| Formula | Space group | Case | Method | Remark | Result | lab value |
|---|---|---|---|---|---|---|
| In2Ga3Sb5 | F222 | arsenic replacing antimony (next to 4 Ga and 2 Sb), 1 in 15 | DFT-r2SCAN | - | cell parameter a 3.156 angstrom; unit-cell edge length b 7.892 angstrom; unit cell dimension c 39.81 angstrom; ⟨d_NN⟩ (dopant site, 6-fold coordination) 2.836 angstrom; relative change in mean atomic volume -1.322 % | - |
| NbPt2 | Immm | lead replacing niobium, 1 in 9 | DFT-r2SCAN | - | cell parameter a 2.830 angstrom; unit-cell edge length b 3.975 angstrom; unit cell dimension c 8.566 angstrom; ⟨d_NN⟩ (dopant site, 12-fold coordination) 2.886 angstrom; relative change in mean atomic volume 1.540 % | - |
| calcite (calcium carbonate) | - | phosphorus replacing oxygen, 1 in 24 | DFT-HSE06 | - | cell parameter a 5.056 angstrom; unit cell dimension c 17.54 angstrom; average nearest-neighbor distance at the doped site 1.746 angstrom; relative change in mean atomic volume 4.150 % | - |
| Nb3Mo3PtAl | R3 | mercury replacing aluminum, 1 in 4 | DFT-r2SCAN | - | cell parameter a 7.205 angstrom; unit cell dimension c 8.769 angstrom; ⟨d_NN⟩ (dopant site, 12-fold coordination) 2.918 angstrom; relative change in mean atomic volume 0.845 % | - |
| double perovskite Ca2FeOsO6 | - | - | DFT-PBEsol | doubtful | cell parameter a 5.318 angstrom; unit-cell edge length b 5.511 angstrom; unit cell dimension c 9.274 angstrom | a = 5.393, b = 5.508 Å (on the paper's own axes) |
| Zn3S2Se | Pm | lithium replacing zinc (site 6 of 6), 1 in 12 | DFT-r2SCAN | - | cell parameter a 6.755 angstrom; unit-cell edge length b 3.829 angstrom; unit cell dimension c 9.519 angstrom; ⟨d_NN⟩ (dopant site, 4-fold coordination) 2.392 angstrom; relative change in mean atomic volume -0.289 % | - |
| LaGa2 | Fd-3m | lead replacing gallium, 6.25% Pb | DFT-r2SCAN | - | cell parameter a 8.120 angstrom; ⟨d_NN⟩ (dopant site, 6-fold coordination) 3.010 angstrom; relative change in mean atomic volume 3.041 % | - |
| Ti3Cu4In | P4/mmm | tin replacing indium, 1 in 4 | DFT-r2SCAN | - | cell parameter a 4.229 angstrom; unit cell dimension c 6.580 angstrom; ⟨d_NN⟩ (dopant site, 14-fold coordination) 2.855 angstrom; relative change in mean atomic volume 0.068 % | - |
| ferroelectric lithium niobate | R3c | rhenium replacing niobium, 1 in 8 | DFT-r2SCAN | - | cell parameter a 5.126 angstrom; unit cell dimension c 13.84 angstrom; ⟨d_NN⟩ (dopant site, 6-fold coordination) 1.962 angstrom; relative change in mean atomic volume -0.731 % | - |
| Mg2Cd3STe4 | Cm | - | DFT-HSE06 | - | cell parameter a 14.95 angstrom; unit-cell edge length b 4.505 angstrom; unit cell dimension c 11.05 angstrom; crystallographic density D_x 4.781 g/cm3; average nearest-neighbor distance 2.699 angstrom; β angle of the conventional unit cell 119.9 ° | - |
| Ti6Mo2SiC3 | C2 | - | DFT-r2SCAN | - | cell parameter a 10.31 angstrom; unit-cell edge length b 6.313 angstrom; unit cell dimension c 6.631 angstrom | - |
| Mn5Si3-type Zr5Si3 | P63/mcm | indium replacing silicon, 1 in 12 | DFT-r2SCAN | - | cell parameter a 8.034 angstrom; unit cell dimension c 5.602 angstrom; ⟨d_NN⟩ (dopant site, 11-fold coordination) 3.005 angstrom; relative change in mean atomic volume 1.622 % | - |